DFT results

| formula | space group | case | method | remark | result | experiment |
|---|---|---|---|---|---|---|
| Al1 As2 In2 Sb1 | Cm | - | PBEsol | - | lowest optical-branch frequency at the BZ center (negative for an imaginary mode) 44.64 1/cm; isotropic average of the lattice thermal conductivity tensor at 300 K 10.90 W/mK; isotopically pure lattice thermal conductivity κ$_{pure}$ at 300 K, averaged over x, y and z 10.93 W/mK | - |
| Al1 Cu2 Ru1 | Pmmm | - | r²SCAN | - | formation energy from the elements -0.25 eV atom⁻¹ | - |
| Au3Al | R-3m | - | HSE12s | doubtful | mean Fermi speed 8.301 10⁵ m/s | - |
| Al1 As1 Ga2 Sb2 | I$\bar{4}$m2 | - | LDA | - | formation energy from the elements 0.02 eV atom⁻¹ | - |
| N1 Nb1 O2 Sr1 | P4mm | +4.5% [100]/[001] shear strain | QSGW | - | calculated minimum direct energy gap 4.190 eV | unstrained N1 Nb1 O2 Sr1 (alloy, I4/mcm): band gap 1.9 eV (optical absorption edge) |
| As1 Ga1 In2 Sb2 | P3m1 | under biaxial strain of +0.75% in the (0001) plane | PBEsol | without LO-TO splitting | ω$_{max}$(Γ) 209 1/cm | - |
| Al2 Cu2 O1 S3 | Pm | - | PBEsol | doubtful | static relative permittivity 13.5 | - |
| Ga1 In1 N2 Sc4 | P$\bar{6}$m2 | - | PBEsol | doubtful | phonon-limited resistivity along the c axis at 300 K 566.0 micro-ohm cm | - |
| β-beryllium oxide | - | under biaxial strain of +1.2% in the (100) plane | r²SCAN | without LO-TO splitting | ω$_{max}$(Γ) 972 1/cm | unstrained BeO (bromellite, P63mc): highest zone-centre phonon 1097 cm⁻¹ (Raman) |
| Ag1 Mg1 Sn2 Sr1 | I$\bar{4}$m2 | uniaxial [001] strain of -1.5% | HSE03 | without LO-TO splitting | ω$_{max}$(Γ) 235 1/cm | - |
| In1 O2 Pd1 | R$\bar{3}$m | - | r²SCAN | - | N(E) within ~0.2 eV of E$_{F}$ 0.133 states/eV per atom; directionally averaged bare plasma frequency 3.433 eV; unscreened plasma energy in the basal plane 4.164 eV; ħω_p,c 0.821 eV; mean ρ$_{0}$ × λ over crystal directions 28.33 10⁻¹⁶ Ω m²; resistivity–mean free path product in the basal plane 19.26 10⁻¹⁶ Ω m² | - |
| CuSnSb2 | Cmmm | - | PBEsol | - | bulk elastic modulus 68 GPa | - |
| ordered Zn$_{0.5}$Hg$_{0.5}$O | C2/c | under biaxial strain of -3% in the (001) plane | DD-PBE0 | - | calculated E$_{g}$ 2.22 eV | - |
| Cu3AgSi2Se6 | P1 | - | PET-OMat-S (machine-learned potential) | - | formation energy from the elements -0.27 eV atom⁻¹ | - |
| ordered TaW$_{0.5}$Mo$_{0.5}$ | F$\bar{4}$3m | - | PBEsol | without LO-TO splitting | ω$_{max}$(Γ) 220 1/cm | - |
| tricobalt nitride | P$\bar{6}$m2 | - | PBEsol+SOC | - | total magnetic moment per atom 0.89 μB/atom | - |
| Ag6 Al1 Ga3 Sr2 | P$\bar{6}$m2 | - | SCAN+rVV10 | doubtful | N(E) within ~0.4 eV of E$_{F}$ 0.408 states/eV per atom | - |
| Mg5ZnTe6 | P31m | - | PBEsol | - | average high-frequency dielectric constant 6.016; long-wavelength index of refraction (isotropic average) 2.453; double refraction (n$_{e}$ − n$_{o}$) 0.025 | - |
| Hf1 Ru1 Sc4 | P4/mmm | - | HSE06 | - | bulk elastic modulus 80 GPa | - |
| In1 Si1 Sr1 Zn2 | I4mm | - | r²SCAN | - | volume 21.4 Å³/atom | - |
| N4 Nb1 Ti2 Zr1 | R3m | at the lattice parameters of ZrTi$_{2}$VN$_{4}$ | SOGGA | - | N(E) within ~0.2 eV of E$_{F}$ 0.374 states/eV per atom | - |
| InHfF5 | Imm2 | - | HSE06 | - | calculated E$_{g}$ 4.66 eV | - |
| beta-tungsten monoboride | - | - | r²SCAN | - | N(E) within ~0.2 eV of E$_{F}$ 0.370 states/eV per atom; mean Fermi speed 7.031 10⁵ m/s | - |
| VAl3 | Pm-3m | at 12 GPa | GW (G0W0 from PBEsol) | - | N(E) within ~0.2 eV of E$_{F}$ 0.708 states/eV per atom; mean Fermi speed 4.142 10⁵ m/s | - |